First-principles data

Y2Pt2Ga3 (C2/m) by SevenNet-l3i5 (machine-learned potential) => atomic volume 19 Å³ per atom
hexagonal Co₆Ge₆Hf (P6/mmm), +0.8% biaxial strain parallel to (101̄0) by r²SCAN => atomic volume 13 Å³ per atom
hexagonal lanthanum oxysulphide (P3̄m1) by MACE-MPA-0 (machine-learned potential) => atomic volume 20 Å³ per atom [expt.: volume = 19.70 Å³/atom (diffraction)]
rhombohedral Br₃I₃Rb₂Zr (R3̄m), P = 3 GPa by PET-OMAD-S (machine-learned potential) => atomic volume 32 Å³ per atom
tetragonal CoSn₄ (P4/nbm), -0.5% biaxial strain parallel to (001) by PBEsol => atomic volume 21 Å³ per atom
RbKH2I4 (I422), -1.5% uniaxial strain along [100] by SevenNet-l3i5+D3(BJ) (machine-learned potential) => atomic volume 35 Å³ per atom
orthorhombic Ba₃Br₂Si (Immm) by PET-OMat-S (machine-learned potential) => atomic volume 40 Å³ per atom
hexagonal Co₃In₃Ni₂ (P6̄2m) by PET-OMat-S (machine-learned potential) => atomic volume 15 Å³ per atom
rhombohedral Cu₄IrZn₂ (R3m) by PET-OMat-S (machine-learned potential) => atomic volume 13 Å³ per atom
C6H4ClNO2 (P-1) by r2SCAN+D3(BJ) => atomic volume 11 Å³ per atom [expt.: volume = 11.01 Å³/atom (90 K, diffraction)]
triclinic C₅H₅BrNO₄Re (P1̄), P = 1 GPa by HSE06+D3(BJ) => atomic volume 12 Å³ per atom [expt.: C5H5BrNO4Re (P-1) at ambient pressure: volume = 12.58 Å³/atom (293 K, diffraction)]
orthorhombic LaPtSi₂ (Cmcm) by PBEsol => atomic volume 19 Å³ per atom
Au (P6/mmm) by PBEsol => atomic volume 19 Å³ per atom [expt.: Au (Fm-3m): volume = 16.96 Å³/atom (diffraction)]
monoclinic Pb₂SSnSrTe₃ (Pm) by PBEsol => atomic volume 32 Å³ per atom
orthorhombic RuP₄ (ruthenium tetraphosphide) (C222₁) by HSE06 => atomic volume 15 Å³ per atom [expt.: RuP4 (P-1): volume = 15.44 Å³/atom (diffraction)]
tetragonal LiO₂Sb (P4/nmm) by PBEsol => atomic volume 13 Å³ per atom
Sc3AlO (Pm-3m) by AM05 => atomic volume 16 Å³ per atom
Sc4TiMnCo6 (P-3m1) by PET-OMat-S (machine-learned potential) => atomic volume 14 Å³ per atom
cubic IrMn₃ (Pm3̄m) by BEEF-vdW (remark: doubtful) => atomic volume 12 Å³ per atom
Ta3WGe3 (R3m) by PBEsol => atomic volume 16 Å³ per atom
tetragonal Au₄Bi₄Cu (I4̄2m) by HSE06 => atomic volume 24 Å³ per atom
tetragonal Al₄ScV₂ (I4/mmm), P = 8 GPa by TM => atomic volume 15 Å³ per atom
orthorhombic CClF₃ (Freon 13) (Cmc2₁), P = 1.5 GPa by r2SCAN+D3(BJ) (remark: doubtful: two programs disagree under rVV10) => atomic volume 14 Å³ per atom
NiCd8 (I4/mmm) by r²SCAN => atomic volume 20 Å³ per atom